DFT results

Experimentally, CaF2 (Fm-3m) has a volume of 13.50 Å³/atom (100 K, diffraction). Calculations on fluorite CaF2 with PBE yield a volume of 13.9 Å³/atom.
Calculations on B2 AlRh (space group Pm-3m) (under 10 GPa) with rSCAN yield a volume of 12.8 Å³/atom.
Calculations on MgNa2GeO4 (space group Pmm2) with MACE-MPA-0 (machine-learned potential) yield a volume of 10.9 Å³/atom.
Measurements on unstrained ZrN (Fm-3m) find a volume of 11.99 Å³/atom (diffraction). Calculations on ZrN (space group P63/mmc) (-1% uniaxial strain along [0001]) with PBEsol yield a volume of 11.7 Å³/atom.
With r2SCAN, we obtain for ordered Cd0.5Hg0.5S0.5Se0.5 (space group R3m) (uniaxial [0001] strain of -1.5%) a volume of 27.4 Å³/atom.
With PET-OMat-S (machine-learned potential), we obtain for YSc2N3 (space group P-3m1) (ε_biax = -0.5% in the (0001) plane) a volume of 12.5 Å³/atom.
In the lab, Sb2Pb2O7 (Fd-3m) shows a volume of 12.78 Å³/atom (diffraction). With SevenNet-0 (machine-learned potential), we obtain for Sb2Pb2O7 (space group Fd-3m) a volume of 14.5 Å³/atom.
Calculations on SrZn2Ge2 (space group I4/mmm) with r2SCAN yield a volume of 20.3 Å³/atom.
With PBEsol, we obtain for NbHfCN (space group R3m) a volume of 11.3 Å³/atom.
As measured, GeSe (Pnma) has a volume of 22.91 Å³/atom (diffraction). With rVV10, we obtain for α-GeSe (space group Pnma) a volume of 24.9 Å³/atom.
When LaOF (R-3m) is measured, the volume is 15.96 Å³/atom (diffraction). Calculations on rhombohedral LaOF with BLYP yield a volume of 16.7 Å³/atom.
With EAM (force field), we obtain for Fe6PtNi5 (space group P4/mmm) a volume of 11.6 Å³/atom.